First-principles data

Task: estimate the r²SCAN result for Ca2BN2(N3) [R-3m].
Answer: static relative permittivity 7.5

Task: estimate the r2SCAN+U result for Sr2CrRuO6 [R-3].
Answer: ΔHf -2.47 eV atom⁻¹

Q: What does GGA-PBE give for SmZn3 [Pnma]?
A: The average volume per atom is 19.2 Å^3/atom.

Task: estimate the HSE result for Ca2BeCrN4 [I-4].
Answer: theoretical band-gap energy 2.58 eV

Q: What does r²SCAN give for Hf2Cr3Re [P63/mmc]?
A: The ΔHf is -0.09 eV atom⁻¹.

Q: What does r²SCAN give for Y2Rh [I4/mcm]?
A: The ρ is 6.31 g/cc, the energy relative to competing phases is 59 meV/atom, the E_coh per atom is 5.17 eV atom⁻¹ and the DOS(EF) is 1.03 per eV per atom.

Task: estimate the DD-r2SCANH with spin-orbit coupling result for IrPSe [P213].
Answer: theoretical band-gap energy 1.99 eV

Task: estimate the GGA-PBEsol result for V7Mn [Im-3m].
Answer: ρ 6.83 g/cc and DOS(EF) 1.45 per eV per atom

Task: estimate the r2SCAN+rVV10 result for Ac6IrI10 [P-1].
Answer: ΔHf -1.55 eV atom⁻¹

Task: estimate the r²SCAN result for FeBe3 [I4/mmm].
Answer: average volume per atom 8.2 Å^3/atom

Task: estimate the PBE+U result for Rb2Mn2O3(SeO3)2 [R3m].
Answer: ρ 4.13 g/cc

Q: What does GGA-PBE give for dysprosium sulfide fluoride [Pnma]?
A: The ΔHf is -3.00 eV atom⁻¹.

Task: estimate the HSEsol result for BaGeTeO6 [P312].
Answer: total magnetic moment per atom 0.00 μB per atom

Task: estimate the r2SCAN+D4 result for AlO(OH) [Cmc21].
Answer: ΔHf -2.53 eV atom⁻¹
When it is measured, the formation enthalpy is -994.2 kJ/mol (powder, 298 K, high-temperature oxide-melt drop solution calorimetry).

Task: estimate the r²SCAN result for PdAu2Zn2 [I4/mmm] (spin polarization neglected).
Answer: average volume per atom 15.3 Å^3/atom

Task: estimate the HSEsol result for AlBS3 [P-1].
Answer: theoretical smallest direct gap 3.47 eV, ρ 2.27 g/cc and energy relative to competing phases 113 meV/atom